wurtz-stannite AgCd2GaS4; r2SCAN+D3; ΔHf -0.71 eV atom⁻¹
chalcopyrite cadmium silicon diarsenide; PBEsol; ΔHf -0.10 eV atom⁻¹; vs lab value: formation enthalpy -74.5 kJ/mol
Li2EuGeS4 (space group I-42m, #121); PBEsol; ΔHf -1.27 eV atom⁻¹
tetragonal dimanganese antimonide; optB88-vdW; ΔHf 0.07 eV atom⁻¹; vs lab value: formation enthalpy -7.8 kcal/mol (298 K)
α-titanium carbosilicide; HSE06; ΔHf -0.94 eV atom⁻¹
orthorhombic Ni4B3; PBE; ΔHf -0.28 eV atom⁻¹; vs lab value: formation enthalpy -179.1 kJ/mol, or -0.2652 eV/atom (orthorhombic, 298 K)
K3SmAs2S8 (space group C2/c, #15); r2SCAN+D3; ΔHf -1.10 eV atom⁻¹
barium magnesium tetrafluoride (space group Cmc21, #36); r2SCAN; ΔHf -4.04 eV atom⁻¹
zinc hexathiohypodiphosphate (space group C2/m, #12); HSE06; ΔHf -0.50 eV atom⁻¹
cubic dimagnesium stannide; r2SCAN+rVV10; ΔHf -0.26 eV atom⁻¹; vs lab value: formation enthalpy -76.57 kJ/mol (antifluorite, 300 K)
strontianite (SrCO3) (space group Pnma); PBEsol; ΔHf -2.37 eV atom⁻¹; vs lab value: formation enthalpy -1218.4 kJ/mol (298 K)
C15 ZrZn2 (space group Fd-3m, #227); MS2; ΔHf -0.36 eV atom⁻¹; vs lab value: formation enthalpy -148 kJ/mol, or -0.512 eV/atom (298 K)
Ba2TbNbO6 (space group I4/m, #87); r2SCANh; ΔHf -3.40 eV atom⁻¹
lithium triniobate (space group P21/c, #14); HSE06+D3; ΔHf -2.69 eV atom⁻¹
L12 Mn3Ir; BEEF-vdW, with its ensemble's spread; ΔHf -0.22 eV atom⁻¹
Tl2Cu2SnS4 (space group Ibam, #72); optB86b-vdW; ΔHf -0.35 eV atom⁻¹
D88 Zr5Si3; HSEsol; ΔHf -0.95 eV atom⁻¹; vs lab value: formation enthalpy -147 kcal/mol (hexagonal)
Pb4(BO3)2(SO4) (space group P21/c, #14); LDA; ΔHf -1.91 eV atom⁻¹
Ba2YInTe5 (space group Cmc21, #36); PBE+D3; ΔHf -1.32 eV atom⁻¹
cubic sodium monosulfide; vdW-DF-cx; ΔHf -1.11 eV atom⁻¹; vs lab value: formation enthalpy -372 kJ/mol (cubic, 298 K)
pyrite ferrous disulfide; PBE0; ΔHf -0.45 eV atom⁻¹; vs lab value: formation enthalpy -175.5 kJ/mol (powder, oxide melt solution calorimetry)
sodium indate (space group R-3m, #166); SCAN; ΔHf -1.89 eV atom⁻¹
Ce3Pd3Bi4 (space group I-43d, #220); vdW-DF-cx; ΔHf -0.79 eV atom⁻¹
CuSO4·5H2O (space group P-1); HSEsol; ΔHf -1.19 eV atom⁻¹; vs lab value: formation enthalpy -544.45 kcal/mol for CuSO4(H2O)5 (chalcanthite, 298 K)
lead(II) metasilicate (space group P2/c, #13); r2SCAN; ΔHf -2.39 eV atom⁻¹; vs lab value: formation enthalpy -273.83 kcal/mol (alamosite)
TbMnO3 (space group Pnma); PBEsol; ΔHf -2.71 eV atom⁻¹
post-perovskite calcium iridate; r2SCAN+D4; ΔHf -1.93 eV atom⁻¹
thallium gallium ditelluride (space group I4/mcm, #140); PBEsol; ΔHf -0.33 eV atom⁻¹
barite (barium sulphate); r2SCAN; ΔHf -2.41 eV atom⁻¹; vs lab value: formation enthalpy -1473.2 kJ/mol (298 K)
D0a NbNi3; PBE+D3; ΔHf -0.33 eV atom⁻¹; vs lab value: formation enthalpy -130 kJ/mol, or -0.33 eV per atom (give or take 0.049, by calorimetry)
wurtzite magnesium telluride; PET-OMATPES (a learned potential that was trained on r2SCAN), at its own relaxed structure and not DFT's; ΔHf -1.07 eV atom⁻¹; vs lab value: formation enthalpy -208 kJ/mol (powder, tabulated experimental enthalpy)
chalcopyrite CdGeAs2 (space group I-42d); PBE; ΔHf -0.10 eV atom⁻¹; vs lab value: formation enthalpy -64.8 kJ/mol, or -0.168 eV/atom